{"compound": "NaHBrI", "space_group": "Pm", "method": "r²SCAN", "cell volume per atom [Å³ per atom]": 31}
{"compound": "orthorhombic Au3Cr2NiPd2", "space_group": "No. 69", "method": "GGA-PBEsol", "cell volume per atom [Å³ per atom]": 15}
{"compound": "cubic Ba3Cl3P", "space_group": "No. 221", "method": "BEEF-vdW", "cell volume per atom [Å³ per atom]": 38}
{"compound": "tetragonal Al4Co5Ge", "space_group": "No. 123", "method": "BEEF-vdW", "cell volume per atom [Å³ per atom]": 12}
{"compound": "hexagonal AgAlHfNi", "space_group": "No. 186", "method": "GGA-PBEsol", "cell volume per atom [Å³ per atom]": 16}
{"compound": "MoCu3", "space_group": "P63/mmc", "method": "GGA-PBEsol", "cell volume per atom [Å³ per atom]": 12}
{"compound": "orthorhombic silicon carbide", "space_group": "No. 65", "system": "4 GPa", "method": "LDA", "cell volume per atom [Å³ per atom]": 14, "measured": "SiC (R3m) at ambient pressure: volume 10.33 Å³/atom (diffraction)"}
{"compound": "tetragonal Hf3Si2", "space_group": "No. 127", "system": "(110) biaxial strain, ε = -2%", "method": "GGA-PBEsol", "cell volume per atom [Å³ per atom]": 17}
{"compound": "rhombohedral AlAs7Ga7P", "space_group": "No. 160", "method": "PET-MAD-S 1.6+D3(BJ) (machine-learned potential)", "cell volume per atom [Å³ per atom]": 22}
{"compound": "MgLaAuZn", "space_group": "Imm2", "method": "HSE06", "cell volume per atom [Å³ per atom]": 23}
{"compound": "tetragonal AlIr", "space_group": "No. 123", "method": "OFR2", "cell volume per atom [Å³ per atom]": 13}
{"compound": "monoclinic Ba2CI2N2", "space_group": "No. 12", "method": "r²SCAN", "cell volume per atom [Å³ per atom]": 30}
{"compound": "cubic CaGeSr", "space_group": "No. 216", "method": "r²SCAN", "cell volume per atom [Å³ per atom]": 34, "measured": "CaGeSr (Pnma): volume 30.77 Å³/atom (diffraction)"}
{"compound": "rhombohedral AgCl6NaSn2", "space_group": "No. 146", "method": "WC", "cell volume per atom [Å³ per atom]": 27}
{"compound": "tetragonal CaLi2Sr3", "space_group": "No. 123", "method": "r²SCAN+D4", "cell volume per atom [Å³ per atom]": 42}
{"compound": "rhombohedral SSr2Te", "space_group": "No. 166", "method": "PET-OMAD-S (machine-learned potential)", "cell volume per atom [Å³ per atom]": 31}
{"compound": "L12 Pd3Sn", "space_group": "Pm-3m", "system": "+0.75% biaxial strain in the (111) plane", "method": "LDA", "cell volume per atom [Å³ per atom]": 15, "measured": "unstrained Pd3Sn (Pm-3m): volume 15.71 Å³/atom (diffraction)"}
{"compound": "HfZr2Rh6Ga3", "space_group": "Immm", "system": "at 7.5 GPa", "method": "optPBE-vdW", "cell volume per atom [Å³ per atom]": 15}
{"compound": "SrNi2In3", "space_group": "P6/mmm", "method": "MS0", "cell volume per atom [Å³ per atom]": 21}
{"compound": "orthorhombic CN3V2W2", "space_group": "No. 25", "method": "GGA-PBEsol", "cell volume per atom [Å³ per atom]": 9}
{"compound": "Zr2MoIn", "space_group": "P4/mmm", "method": "GGA-PBEsol", "cell volume per atom [Å³ per atom]": 20}
{"compound": "tetragonal Cu4Mo", "space_group": "No. 87", "method": "HSE06", "cell volume per atom [Å³ per atom]": 13}
{"compound": "Sc2AsSe", "space_group": "C2/m", "method": "r²SCAN", "cell volume per atom [Å³ per atom]": 21}
{"compound": "L21 AlNbRu2", "method": "optB88-vdW", "cell volume per atom [Å³ per atom]": 15, "measured": "volume 14.43 Å³/atom (diffraction)"}
{"compound": "trigonal Au5Cu", "space_group": "No. 164", "method": "optB88-vdW", "cell volume per atom [Å³ per atom]": 17}
{"compound": "Pb5C4Ge", "space_group": "I-4m2", "system": "+0.5% biaxial strain in the (001) plane", "method": "PET-OMat-S (machine-learned potential)", "cell volume per atom [Å³ per atom]": 22}
{"compound": "rhombohedral magnesia", "space_group": "No. 160", "method": "r²SCAN", "cell volume per atom [Å³ per atom]": 12, "measured": "MgO (Fm-3m): volume 9.44 Å³/atom (diffraction)"}
{"compound": "cubic AgLiNaSb", "space_group": "No. 216", "method": "GGA-PBEsol", "cell volume per atom [Å³ per atom]": 20}
{"compound": "rhombohedral DyNaS2", "space_group": "No. 166", "method": "r²SCAN", "cell volume per atom [Å³ per atom]": 23}
{"compound": "cubic F6InMgTlZn", "space_group": "No. 216", "method": "HISS+SOC", "cell volume per atom [Å³ per atom]": 14}
{"compound": "tetragonal Ag2PS4", "space_group": "No. 121", "method": "r²SCAN", "cell volume per atom [Å³ per atom]": 24}
{"compound": "tetragonal Pd5Se2Sn", "space_group": "No. 139", "system": "(001) biaxial strain, ε = -3%", "method": "HSE06+D3(BJ)", "cell volume per atom [Å³ per atom]": 16}